Computed values

K2GeI4 (I4/mmm) by HLE17 -> CBM effective mass 0.19 mₑ
trigonal barium zinc oxide Ba2ZnO3 (No. 164) by vdW-DF-C09 -> directionally averaged hole effective mass (harmonic mean) 0.947 mₑ
monoclinic intermetallic Au2Ag2In (No. 15) by r²SCAN+SOC (remark: doubtful: it includes the strain energy of another functional's geometry) -> enthalpy of formation -0.13 eV/atom
trigonal cobalt nickel indium antimonide CoNi2InSb (No. 156), on the lattice of PdNi2InSb by PET-OMat-S (machine-learned potential) -> bulk elastic modulus 80 GPa
tetragonal calcium iron nickel silicide CaFeNiSi2 (No. 119) by rSCAN (remark: doubtful: the average over energy may be far from the value at the Fermi level itself, and can even change the other way) -> density of states within about 0.2 eV of the Fermi energy 0.400 states/eV per atom
rhombohedral barium indium oxide BaIn2O4 (No. 166) by TASK -> calculated Eg^dir 2.507 eV; vs measured: BaIn2O4 (monoclinic, P21/c): band gap = 2.8 eV (powder, diffuse reflectance)
monoclinic cadmium mercury beryllium telluride Cd2HgBeTe4 (No. 8) by r²SCANh -> calculated E_gap 1.48 eV
Ti2NbCo8Al (Fmmm) by DFT-r2SCAN -> mean atomic volume 11.7 Å³/atom
tetragonal GaAl4N2P3 (No. 119) by DFT-r2SCAN -> mean atomic volume 15.7 Å³/atom
rhombohedral americium arsenide AmAs (No. 166) by SCAN+rVV10 (remark: not the ground state) -> density of states within about 0.4 eV of the Fermi energy 2.025 states/eV per atom, maximum spin magnetic moment on a single atom 6.437 Bohr magnetons
monoclinic molybdenum tungsten antimonide MoWSb3 (No. 8), at 1 GPa by DFT-r2SCAN -> lattice parameter a 14.57 angstrom, unit-cell edge length b 3.399 angstrom, cell parameter along the c axis 10.47 angstrom, crystal density 10.13 g/cm3, mean NN distance 2.719 angstrom, minimum first-shell distance around W 2.692 angstrom
W3VMn8 (P3m1) by DFT-r2SCAN -> lattice parameter a 4.666 angstrom, cell parameter along the c axis 7.640 angstrom, crystal density 12.01 g/cm3, mean NN distance 2.423 angstrom, minimum first-shell distance around Mn 2.241 angstrom, longest Mn bond length in the first coordination shell 2.761 angstrom